Computed values

formula; symmetry; system; theory; remark; result; experimental value
Ti4Al2Bi; #69; -; DFT-r2SCAN; -; incompressibility 74 GPa; -
Hg3ZnF4; P21/c; -; r2SCAN+rVV10; -; average volume per atom 16 A^3/atom; -
Ba16CuAl6TaSb8S40; #8; -; HSEsol; -; "calculated band-gap energy (incl. SOC) 1.67 eV; ρ 4.26 g/cc; E_compound − E_competing phases 18 meV per atom"; -
kesterite Cu2ZnGeS4; I-4; (112) surface; DFT-r2SCAN; may be polar; γ_surf 0.6 J/m2; -
TlCoO2(OH)2; Cm; -; r2SCAN+rVV10; -; average volume per atom 10 A^3/atom; -
Li3Zn2Be2Al3S10 (001); #1; -; DFT-r2SCAN; -; γ_surf 0.5 J/m2; -
LiSbSeS; #62; -; r2SCAN+rVV10; -; average volume per atom 23 A^3/atom; -
BaSr6GdMg8O16; #6; -; DFT-r2SCAN; -; formation energy per atom -2.8 eV per atom; -
LuCuMo2O8; I-4; -; DFT-r2SCAN; -; formation energy per atom -2.3 eV per atom; -
Hf2In (11-20); #194; -; DFT-r2SCAN; -; electron work function 3.4 eV; -
CuBeGePN4 (110); #82; -; DFT-r2SCAN; -; γ_surf 2.0 J/m2; -
CsBaBi2Ta3O12; #166; -; DFT-r2SCAN; -; formation energy per atom -2.6 eV per atom; -
Zr30In4BCBi18; #157; -; DFT-r2SCAN; -; average volume per atom 23 A^3/atom; -
Si7C; #215; -; DFT-r2SCAN; -; incompressibility 113 GPa; -
CoRu; Pmma; neutral Co vacancy; DFT-r2SCAN; -; M_tot(with vacancy) − M_tot(pristine) 2.06 μB; -
YPd5Cd2; I4/mmm; -; DFT-r2SCAN; -; incompressibility 131 GPa; -
Rh4SnBi4Sb3; #1; -; r2SCAN+rVV10; -; magnetization M 0.0 Bohr magnetons per atom; -
PdIrO4; P2/m; -; DFT-r2SCAN; -; incompressibility 199 GPa; -
ScZrCu2As3; #160; -; DFT-r2SCAN; -; magnetization M 0.0 Bohr magnetons per atom; -
calcium peroxide (CaO2); #15; -; a hybrid's calculation of manganese's light (HSE06 ΔSCF on r2SCAN+U's structure, scaled to measurement); relaxed in a mixed state, so perhaps too high; emission energy Eem of Mn²⁺ 1.44 eV; -
Be2Sn3Se3S3Cl4 (10-2); #10; -; DFT-r2SCAN; -; γ_surf 0.1 J/m2; -
Y2CuPO2; P63/mmc; -; DFT-r2SCAN; -; magnetization M 0.0 Bohr magnetons per atom; -
thallium nickelate (TlNiO3); #62; -; DFT-r2SCAN; -; "ρ 9.72 g/cc; E_compound − E_competing phases 33 meV per atom; cohesive energy per atom 3.92 eV per atom; total DOS at the Fermi energy 0.12 per eV per atom"; -
CaMg2F6 (10-1); #12; -; DFT-r2SCAN; -; γ_surf 0.6 J/m2; -
ordered In0.5GaAl0.5O3; #33; -; r2SCAN+rVV10; -; magnetization M 0.0 Bohr magnetons per atom; -
BiMg4Se2I; #82; Li atom occupying a Mg lattice site; the study of a defect (r2SCAN, against HSE06's band edges); -; defect formation energy at mid-gap under the most favorable growth conditions 1.00 eV; -
Mn3O2(TeO3)2; #5; -; r2SCAN+U+rVV10; -; formation energy per atom -1.6 eV per atom; -
TbNiIrAs2 (101); #129; spin-unpolarized; DFT-r2SCAN; -; electron work function 3.6 eV; -
barium fluorosilicate (BaSiF6); #166; -; DFT-HSE06; -; calculated smallest direct gap 10.17 eV; -
Mg2Sc7InZrTe14Se2; R3m; -; DFT-r2SCAN; -; formation energy per atom -1.3 eV per atom; -
AlB2-type manganese diboride (10-11); -; -; DFT-r2SCAN; -; electron work function 4.8 eV; MnB2 (P6/mmm): work function 4.13 eV (298 K)
LiAlSiC2; P21/c; -; the study of doping limits (r2SCAN, against HSE06's band edges); -; "lowest Fermi level attainable by p-type doping, referenced to the VBM 0.47 eV; n-type Fermi-level limit below EC 1.13 eV; minimum of the electron and hole doping limits 0.47 eV"; -